How well do first-principles methods describe RbTi2(PO4)3 (R-3c)?

### Volume
| source | value | notes |
|---|---|---|
| r2SCAN+D3 | 13.07 Å³/atom | calculated |
| PBE | 13.59 Å³/atom | calculated |
| PBEsol | 13.23 Å³/atom | calculated |
| r2SCAN | 13.18 Å³/atom | calculated |
| LDA | 12.86 Å³/atom | calculated |
| optB88-vdW | 13.34 Å³/atom | calculated |
| HSE06+D3 | 12.88 Å³/atom | calculated |
| HSE06 | 13.13 Å³/atom | calculated |
| rVV10 | 13.53 Å³/atom | calculated |
| PBE0 | 13.12 Å³/atom | calculated |
| PBEsol, at 300 K with vibrations, on the crystal relaxed again in that | 13.29 Å³/atom | calculated |
| HSEsol | 12.89 Å³/atom | calculated |
| r2SCAN, at 300 K with vibrations | 13.24 Å³/atom | calculated |
| r2SCANh | 13.06 Å³/atom | calculated |
| expt. | 12.97 Å³/atom | 295 K, diffraction |

### Bulk modulus
| source | value | notes |
|---|---|---|
| LDA | 129 GPa | calculated |
| PBEsol | 121 GPa | calculated |
| r2SCAN+D4, Reuss's bound, as under hydrostatic pressure | 124 GPa | calculated |
| optB88-vdW | 118 GPa | calculated |
| BLYP | 112 GPa | calculated |
| RPBE | 106 GPa | calculated |
| PBE | 115 GPa | calculated |
| B3LYP | 128 GPa | calculated |
| optB86b-vdW | 118 GPa | calculated |
| HSE06 | 132 GPa | calculated |
| r2SCAN | 127 GPa | calculated |
| PET-OMat, Reuss's bound at 300 K, on a structure that the potential relaxed and DFT didn't | 112 GPa | calculated |
| PBE0 | 133 GPa | calculated |
| rev-vdW-DF2 | 117 GPa | calculated |
| expt. | 104 GPa | R-3c, single crystal, high-pressure single-crystal XRD |

### Lattice constant a
| source | value | notes |
|---|---|---|
| RPBE | 8.516 Å | calculated |
| r2SCAN+rVV10 | 8.3 Å | calculated |
| vdW-DF3-opt2 | 8.349 Å | calculated |
| PBE0 | 8.337 Å | calculated |
| r2SCAN0 | 8.277 Å | calculated |
| LDA | 8.285 Å | calculated |
| r2SCAN+D4 | 8.311 Å | calculated |
| HSE06 | 8.34 Å | calculated |
| r2SCAN | 8.331 Å | calculated |
| PBEsol | 8.363 Å | calculated |
| PBE+D3 | 8.366 Å | calculated |
| rev-vdW-DF2 | 8.357 Å | calculated |
| B3LYP | 8.401 Å | calculated |
| optB86b-vdW | 8.344 Å | calculated |
| expt. | 8.29 Å | 295 K, diffraction |
| expt. | 8.35 Å | rhombohedral |

### Lattice constant c
| source | value | notes |
|---|---|---|
| vdW-DF3-opt2 | 23.74 Å | calculated |
| vdW-DF2 | 24.06 Å | calculated |
| r2SCANh | 23.59 Å | calculated |
| r2SCAN+rVV10 | 23.66 Å | calculated |
| HSE06+D3 | 23.51 Å | calculated |
| LDA | 23.36 Å | calculated |
| PBEsol | 23.58 Å | calculated |
| HSE06 | 23.55 Å | calculated |
| r2SCAN | 23.65 Å | calculated |
| revPBE+D3 | 23.91 Å | calculated |
| PBE0 | 23.54 Å | calculated |
| r2SCAN+D3 | 23.63 Å | calculated |
| revPBE | 23.94 Å | calculated |
| PBE | 23.8 Å | calculated |
| expt. | 23.43 Å | rhombohedral |